Calculated properties

NaHF2 (R-3m), at 2 GPa / PBE0 / calculated lowest direct band-gap energy E_dir: 10.18 eV
TaP (P-6m2) / PBEsol / cell volume per atom: 15.5 Å3/atom
MgZnTe2 (P-4m2), +1% biaxial strain in the (001) plane / MS2 / CBM effective mass: 0.16 m0
Ti2CN (R-3m) / PBEsol / formation energy from the elements: -1.46 eV/atom
PtAl (Pnma) / PBEsol / ρ_calc: 12.18 g/cm^3 / mean nearest-neighbour (NN) spacing: 2.533 Å / lattice parameter a: 5.414 Å / unit-cell parameter b: 4.109 Å / cell length c: 5.442 Å / average distance from the Al site to its 8 nearest neighbors: 2.695 Å [expt.: PtAl (P213): density = 12.8 g/cm³ (X-ray)]
GaBNP (P3m1), -3% biaxial strain in the (0001) plane / HSE06@PBE / calculated band gap: 1.39 eV
layered LiCoO2, -2% equibiaxial strain in (10-10) / PBEsol / lattice parameter a: 2.824 Å / cell length c: 13.54 Å / ρ_calc: 5.298 g/cm^3 / mean nearest-neighbour (NN) spacing: 1.930 Å / d_min(Co–first shell): 1.895 Å / distance from cobalt to the furthest atom in its first coordination sphere: 1.910 Å [expt.: unstrained LiCoO2 (R-3m): density = 5.1 g/cm³; unstrained LiCoO2 (layered α-NaFeO2 type (HT), R-3m): a = 2.816, c = 14.05 Å (powder, hydrothermally synthesised, XRD)]
AlBN2 (R3m) / HSE06@PBE / calculated band gap: 4.47 eV
ZnO (F-43m) / PBE / cell volume per atom: 12.3 Å3/atom [expt.: ZnO (P63mc): volume = 11.90 Å³/atom (293 K, diffraction)]
Fe (Fm-3m) / PBEsol (remark: doubtful) / calculated band gap: 0.00 eV [expt.: Fe (phase not stated): band gap = 0 eV (a metal, no gap)]
SrIn4 (I4/mmm) / r²SCAN+D3(BJ) / near-Fermi-level density of states (DOS, window half-width ≈ 0.2 eV): 0.215 states/eV per atom
NbP (Cmcm) / r²SCAN / cell volume per atom: 15.5 Å3/atom
CdMg2N2 (P-3m1) / CHGNet 0.3.0+D3(BJ) (machine-learned potential) (remark: without LO-TO splitting) / ω_max(Γ): 451 1/cm
NiMo (Pm-3m) / EAM (force field) (remark: doubtful: the cell is unstable against strain in DFT) / bulk modulus B0: 186 GPa
tetragonal PbTiO3 (P4mm), +1% biaxial strain in the (001) plane / PBEsol / bulk modulus B0: 87 GPa [expt.: PbTiO3 (tetragonal perovskite, P4mm): bulk modulus = 82.4 GPa (298 K, Birch-Murnaghan fit with K0' fixed at 4, high-pressure X-ray diffraction)]
beta-Li3N (P63/mmc) / PBEsol / directionally averaged hole effective mass (harmonic mean): 1.150 m0 / Voigt–Reuss–Hill shear modulus: 48.50 GPa / Hill-averaged Young's modulus: 118.1 GPa / elastic stiffness coefficient c11: 135.1 GPa / elastic stiffness coefficient c12: 53.12 GPa
Li8SeO3 (Pm-3m) / PBE (remark: doubtful: the cell and its end members may not have kept one structure) / ΔH_mix relative to Li2O (Fm-3m) and Li2Se (Fm-3m): 169.6 meV/atom
AlGaP2 (P-4m2) / HSE06 (remark: doubtful: it includes the strain energy of another functional's geometry) / ΔH_mix relative to AlP (F-43m) and GaP (F-43m): 2.425 meV/atom
VTa3N4 (P-6m2) / r²SCAN / cell volume per atom: 10.3 Å3/atom
GaBP2 (P-4m2), -1% biaxial strain in the (001) plane / PBEsol / elastic stiffness coefficient c44: 99.85 GPa / strain energy per atom: 2.489 meV/atom / mean in-plane stress (negative in compression): -2.395 GPa / νH: 0.227 / vL (polycrystal): 7.779 km/s / transverse acoustic velocity vT in polycrystalline form: 4.626 km/s
rock-salt ZrN (Fm-3m), -1.5% biaxial strain in the (001) plane / PBEsol / near-Fermi-level density of states (DOS, window half-width ≈ 0.2 eV): 0.317 states/eV per atom / mean Fermi speed: 10.49 10⁵ m/s / free-carrier plasma energy averaged over all directions: 9.101 eV / bare in-plane plasma frequency ωp,ab: 9.171 eV / Drude plasma frequency for light polarized along c: 8.959 eV / orientation-averaged ρλ product: 6.447 10⁻¹⁶ Ω m² [expt.: ZrN (Fm-3m): plasma energy = 8.07 eV (film, 295 K, Drude-Lorentz fit to published optical spectra), plasma energy = 7.66 eV (film, 295 K, Drude-Lorentz fit to published optical spectra), plasma energy = 8.08 eV (film, Drude-Lorentz fit to a published dielectric function)]
Ba3Sr5 (I4/mmm) / PET-OMAD-S (machine-learned potential) / cell volume per atom: 54.8 Å3/atom
NaLi2Sb (Fm-3m) / WC / directionally averaged hole effective mass (harmonic mean): 0.241 m0
zircon (ZrSiO4) / rigid-ion Morse (force field) / cell volume per atom: 10.9 Å3/atom [expt.: volume = 10.86 Å³/atom (diffraction)]
SiGe (Imm2) / PBE / cell volume per atom: 23.3 Å3/atom
face-centered cubic Al, (110) in-plane biaxial strain of +1%, no out-of-plane cell relaxation / PBE / near-Fermi-level density of states (DOS, window half-width ≈ 0.2 eV): 0.409 states/eV per atom / mean Fermi speed: 14.40 10⁵ m/s / free-carrier plasma energy averaged over all directions: 12.40 eV / orientation-averaged ρλ product: 5.082 10⁻¹⁶ Ω m² [expt.: unstrained Al (Fm-3m): plasma energy = 14.8 eV, product of resistivity and mean free path = 7.6 10⁻¹⁶ Ω m² (single crystal, by Fuchs' model, residual resistivity against thickness)]
HfNiGe (F-43m) / PBE / cell volume per atom: 16.8 Å3/atom
zinc-blende BeS (F-43m) / PBE / directionally averaged hole effective mass (harmonic mean): 0.468 m0 / Voigt–Reuss–Hill shear modulus: 66.43 GPa / Hill-averaged Young's modulus: 161.1 GPa / elastic stiffness coefficient c11: 157.6 GPa / elastic stiffness coefficient c12: 61.28 GPa
wurtzite GaN, at 9 GPa / HSE06@PBE / calculated band gap: 3.55 eV [expt.: GaN (wurtzite, P63mc) at ambient pressure: band gap = 3.4 eV (at Γ)]
LaAlO3 (P-6m2) / LDA / formation energy from the elements: -3.07 eV/atom [expt.: La2Al2O6 (R-3c): formation enthalpy = -3588 kJ/mol (298 K)]
cubic AlAs, under uniaxial strain of -2% in the [111] direction / LDA / calculated lowest direct band-gap energy E_dir: 2.027 eV [expt.: unstrained AlAs (zincblende, F-43m): smallest direct gap = 3.02 eV (300 K)]
KLaS2 (R-3m) / GW (G₀W₀@PBE) / calculated lowest direct band-gap energy E_dir: 4.405 eV